Computed values

According to PBE, zinc orthostannate [Pbam, orthorhombic] (+1% biaxial strain in the (001) plane, other dimensions held) has a strain-induced change in total energy of 2.053 meV per atom and an avg. in-plane stress (+ = tension) of 3.026 GPa.
According to PET-OMAD-S (machine-learned potential), ordered Zr0.5Ti0.5C [P4/mmm, tetragonal] has a total-energy difference E − E_C2/m of 27.24 meV per atom.
According to LDA, Pb3TiZr2O9 [Cmmm, orthorhombic] (at 3 GPa) has a volume per atom of 13.0 Å³ per atom.
At the PET-OMat-S (machine-learned potential) level, a 2D slab of HfPt3Se8 (+1.6% biaxial strain in its plane) shows a strain-induced change in total energy of 4.364 meV per atom and an average in-plane stress σ_2D (+ tensile, − compressive) of 1.079 N/m.
According to PET-OMAD-S (machine-learned potential), RuIn3 [P42/mnm] (-1.5% uniaxial strain along [001]) has a strain-induced change in total energy of 1.232 meV per atom and an applied uniaxial stress (σ > 0 for tension) of -1.183 GPa.
According to r2SCAN, Ta5NbN6 [Cm] (-3% uniaxial strain along [010]) has a theoretical electronic band gap of 0.00 eV.
At the PBEsol level, cubic BaZrO3 [Pm-3m] shows a G_H of 98.98 GPa, an E_Hill of 246.9 GPa, a second-order elastic constant C11 of 322.5 GPa, a second-order elastic constant C12 of 83.15 GPa and a second-order elastic constant C44 of 87.16 GPa. In the lab, it shows a shear modulus of 97.2 GPa (polycrystal, 96% dense, 298 K) and a Young's modulus of 240.5 GPa (polycrystal, 96% dense, 298 K).
According to PBEsol, ordered AlAs0.75Sb0.25 [Cm, monoclinic] (-0.5% biaxial strain in the (010) plane) has a harmonic average of the effective mass of holes over crystal directions of 0.212 mₑ.
According to revPBE, CsPbCl2Br [P4/mmm, tetragonal] (-2% uniaxial strain along [100]) has a harmonic average of the effective mass of holes over crystal directions of 0.175 mₑ.
At the PET-OMat-S (machine-learned potential) level, CuAu-ordered GaAs0.5Sb0.5 shows a volume per atom of 26.9 Å³ per atom.
According to GFN1-xTB (tight binding), SnSi5 [I-4m2, tetragonal] has a G_H of 36.90 GPa, an E_Hill of 96.13 GPa, a second-order elastic constant C11 of 138.2 GPa, a second-order elastic constant C12 of 40.33 GPa, a second-order elastic constant C13 of 63.12 GPa and a second-order elastic constant C33 of 121.4 GPa.
According to revPBE, BiGaN2 [R-3m, rhombohedral] has a density of states N(E) averaged over approximately E_F ± 0.2 eV of 0.059 states/eV per atom.